Simulation summary

Compound & Symmetry & Case & Theory & Remark & Result & experimental value \\
\hline
Ta$_{5}$W & P4/mmm & - & r²SCAN+SOC & - & electronic density of states near the Fermi level (within about 0.2 eV) 1.094 states/eV per atom & - \\
CdInSbS(11$\bar{2}$0) surface & R3m & 11.0 Å thin film & DFT (r2SCAN) & - & electron affinity (EA) 3.96 eV & - \\
CuSbSe(100) surface & Pmn2$_{1}$ & 7.7 Å thin film & DFT (r2SCAN) & - & work function Φ 4.71 eV & - \\
ordered Cd$_{0.8}$Hg$_{0.2}$S$_{0.8}$Te$_{0.2}$(100) surface & Imm2 & 4.2 Å thin film & hybrid DFT (HSE06) & - & IP 5.78 eV & - \\
CaGe$_{2}$O$_{5}$ & P$\bar{1}$ & - & hybrid DFT (HSE06) & - & calculated largest E$_{g}$ near the Fermi energy 4.626 eV; calculated HOMO-LUMO gap 4.626 eV & - \\
SrTiF6 & R-3m & (11-20) surface, 3.6 Å film & DFT (LDA) & - & calculated minimum direct energy gap 4.802 eV & - \\
NaScAs$_{2}$O$_{7}$ & C2 & - & MACE-MPA-0 (machine-learned potential) & - & E$_{f}$ -2.09 eV/atom & - \\
CeNiSb$_{2}$ & P4/nmm & neutral missing Ce atom (VCe), 32 atoms per supercell, pure elements as reference & DFT (r2SCAN) & - & formation energy E$_{f}$ 3.99 eV & - \\
LiMgN(110) surface & F$\bar{4}$3m & 5.3 Å thin film & sX-LDA & - & calculated band gap E$_{g}$ 1.24 eV & bulk LiMgN (alloy, Fm-3m): band gap = 3.2 eV (photoacoustic spectroscopy) \\
CoPdNi$_{2}$(100) surface & I$\bar{4}$m2 & 7.1 Å thin film & DFT-PBEsol & - & work function Φ 4.99 eV & - \\
SrPdCuGe2 & I-4m2, no. 119 & (100)-oriented surface, thickness t = 8.6 Å & r²SCAN+SOC & doubtful: it includes the strain energy of another functional's geometry & surface energy per unit area 1.04 J m⁻² & - \\
Sc$_{2}$CS(11$\bar{2}$0) surface & P6$_{3}$/mmc & 8.5 Å thin film & DFT (r2SCAN) & - & mean NN distance 2.287 Å; vertical distance between the film's topmost and bottommost nuclei 7.610 Å; shortest interatomic contact 2.146 Å & - \\
SrBeF$_{4}$ & P2$_{1}$/c & Ga-on-Be substitution (GaBe), 1 out of 8 & DFT-PBEsol & doubtful: two programs disagree under PBEsol & maximum atom-resolved spin moment 0.172 μB & - \\
La$_{5}$CoSn & P4/mmm & - & BEEF-vdW & - & electronic density of states near the Fermi level (within about 0.4 eV) 1.292 states/eV per atom & - \\
FrLi$_{2}$AgS$_{2}$ & C2/m & - & DFT-PBEsol & - & effective mass of electrons 0.44 m_0 & - \\
InGa$_{3}$Al$_{3}$N$_{7}$ & R3m & neutral missing Al atom (VAl) (site 1 of 3), 42-atom supercell & r²SCAN50 & - & calculated HOMO-LUMO gap 3.000 eV; total magnetization of the cell 3 μB; maximum atom-resolved spin moment 0.713 μB & - \\
beta-MoGe$_{2}$ & I4/mmm & Pt-on-Ge substitution (PtGe), 1 out of 18 & optB88-vdW & - & electronic density of states near the Fermi level (within about 0.4 eV) 0.443 states/eV per atom & - \\
Co$_{6}$Cu & C2/m & Ga-on-Co substitution (GaCo) (next to 10 Co and 2 Cu), 1 out of 30 & DFT (r2SCAN) & - & substitution energy -0.17 eV & - \\
Al4AsSb3 & P3m1 & (11-20) surface, 10.6 Å film & PBEsol+D3(BJ) & - & IP 5.06 eV & - \\
YPd$_{3}$Au$_{4}$ & C2/m & neutral Y self-interstitial (Y$_\text{i}$), 32 atoms per supercell, pure elements as reference & PET-OMat-S (machine-learned potential) & doubtful: a label or description may not fit the structure that was computed & formation energy E$_{f}$ -0.85 eV & - \\
Nb$_{2}$TiSe$_{6}$ & - & isolated sheet & DFT (LDA) & - & work function Φ 5.29 eV & - \\
tetragonal SrTiO$_{3}$ & I4/mcm & K-on-Sr substitution (KSr), 1 out of 8 & DFT-PBEsol & - & substitution energy 4.45 eV & - \\
LaPt$_{4}$CuAl$_{2}$ & C2/m & - & DFT-PBEsol & - & atomic volume 17.0 Å^3/atom & - \\
V$_{2}$WRh(110) surface & P4/mmm & 4.3 Å thin film & DFT-PBEsol & - & surface energy per unit area 2.72 J m⁻² & - \\
CrGeO$_{4}$ & I4$_{1}$md & - & r²SCAN+rVV10 & doubtful: it includes the strain energy of another functional's geometry & E$_{f}$ -2.05 eV/atom & - \\
Cu$_{2}$ZnO$_{3}$(100) surface & Pmmn & 3.9 Å thin film & DFT-PBEsol & - & surface energy per unit area 0.97 J m⁻² & - \\
ordered HgAl$_{0.5}$Ga$_{1.5}$Se$_{2}$Te$_{2}$ & C2 & - & DFT (r2SCAN) & - & calculated band gap E$_{g}$ 1.10 eV & - \\
WMoS3Se & - & sheet & HISS & - & calculated largest E$_{g}$ near the Fermi energy 2.293 eV; calculated HOMO-LUMO gap 2.293 eV & - \\
MgZrPtPd & F-43m & - & hybrid DFT (HSE06) & - & electronic density of states near the Fermi level (within about 0.4 eV) 0.493 states/eV per atom & - \\
FePt$_{2}$Ni$_{8}$ & - & thin film exposing the (100) face, approximately 12 Å thick, indexed in the ordered unit cell, with Mn on the outermost Pt sites & hybrid DFT (HSE06) & - & work function Φ 3.65 eV & - \\
AgCu$_{9}$ & Cmmm & - & DFT-PBEsol & without LO-TO splitting & top zone-centre optical mode 248 cm-1 & - \\
Hf$_{5}$Fe$_{4}$Cu & P4/mmm & - & PET-OMat-S (machine-learned potential) & - & bulk elastic modulus 152 GPa & - \\